compound, space group, measured, method, result
Fe2As, P-62m, -, DFT-PBE, net magnetization 1.04 μB per atom
Hf5Sc2O13, P1, -, DFT-r2SCAN, ΔH_f -3.78 eV per atom
AgLuS2, R-3m, -, DFT-PBE, volume 25.9 A^3/atom
NbAgSe2, P63/mmc, -, DFT-r2SCAN, ΔH_f -0.64 eV per atom
IrYbB4, Cmmm, -, DFT-r2SCAN, calculated energy gap 0.00 eV
CaHg2, P6/mmm, -, DFT-r2SCAN, volume 25.1 A^3/atom
FeMoO3, R3c, -, r²SCAN+U, calculated energy gap 1.70 eV
paradamite (Zn2AsO5H), -, volume 11.64 Å³/atom (diffraction), DFT-PBE, volume 12.2 A^3/atom